1. rutile-type silica (001), t$_{film}$ = 9.4 Å: HSE06 theoretical energy gap 4.43 eV; vs experiment: bulk SiO2 (P42/mnm): optical gap 8.75 eV (single crystal, 290 K, optical absorption threshold)